Computed values

Zr2Fe3Ni (P63/mmc) / r²SCAN / mean atomic volume 14.6 Å³/atom
Pt4GaAlGe2 (Pm) / r²SCAN / mean atomic volume 16.0 Å³/atom
Li2Al2TiSi3O12 (P21) / r²SCAN / mean atomic volume 13.7 Å³/atom
Al2CS (P-3m1) / r²SCAN+rVV10 / mean atomic volume 15.4 Å³/atom
delafossite LaCuO2 / optB86b-vdW / mean atomic volume 18.0 Å³/atom [observed: volume = 18.10 Å³/atom (diffraction)]
Sr8PtBi5 (I-4) / r²SCAN+rVV10 / mean atomic volume 35.5 Å³/atom
AcMgAgAs2 (P3m1) / r²SCAN / mean atomic volume 25.3 Å³/atom
AlPO4 (R-3) / r²SCAN+rVV10 / mean atomic volume 14.5 Å³/atom [observed: AlPO4 (P3121): volume = 12.86 Å³/atom (diffraction)]
TiO2 (Pc) / r²SCAN / mean atomic volume 9.4 Å³/atom [observed: TiO2 (P42/mnm): volume = 10.40 Å³/atom (diffraction)]
ScMnCo (P4122) / r²SCAN / mean atomic volume 15.1 Å³/atom
LaAcN2 (Pna21) / r²SCAN+rVV10 / mean atomic volume 23.1 Å³/atom
Lu4MgAl6O16 (C2/m) / r²SCAN / mean atomic volume 12.1 Å³/atom
CaHfO3 (Cmcm) / r²SCAN / mean atomic volume 12.4 Å³/atom
K3MoO5 (P-3m1) / r²SCAN+U / mean atomic volume 19.6 Å³/atom
half-Heusler ZrPdGe (F-43m) / r²SCAN+rVV10 / mean atomic volume 19.1 Å³/atom
NaCaPt6Ag2B2 (P6/mmm) / r²SCAN / mean atomic volume 16.6 Å³/atom
Au (R-3) / r²SCAN+rVV10 / mean atomic volume 17.7 Å³/atom [observed: Au (Fm-3m): volume = 16.96 Å³/atom (diffraction)]
Cs2MgHg2Te4 (Ibam) / r²SCAN / mean atomic volume 39.5 Å³/atom
PbTiTeO6 (P312) / r²SCAN / mean atomic volume 14.1 Å³/atom
Li3Ir3In2 (P-4m2) / r²SCAN+rVV10 / mean atomic volume 14.8 Å³/atom
Ni10Pd6B (Im-3m) / r²SCAN / mean atomic volume 12.2 Å³/atom
Ca2HfO4 (P-62m) / r²SCAN / mean atomic volume 12.8 Å³/atom
CaLaTaO4F2 (P-1) / HSEsol / mean atomic volume 13.5 Å³/atom
Cs2Rb2Ge4Ta2O15 (C2) / PBEsol / mean atomic volume 17.2 Å³/atom
PoO2 (Fm-3m) / r²SCAN0 / mean atomic volume 13.1 Å³/atom [observed: volume = 15.33 Å³/atom (diffraction)]
Tl2Cd23Be5S30 (P1) / r²SCANh / mean atomic volume 23.3 Å³/atom
Fe20Ga3B6 (Fm-3m) / r²SCAN / mean atomic volume 10.7 Å³/atom
BaMg30B42 (P31m) / r²SCAN / mean atomic volume 12.2 Å³/atom
KSn2Ge3 (Cmcm) / r²SCAN / mean atomic volume 27.8 Å³/atom
HfTi2Ga (Cmcm) / r²SCAN / mean atomic volume 17.6 Å³/atom
KCa6O6(O2) (P4/nmm) / r²SCAN+U / mean atomic volume 14.1 Å³/atom
Ba2HfTe4 (Pbam) / r²SCAN+rVV10 / mean atomic volume 37.6 Å³/atom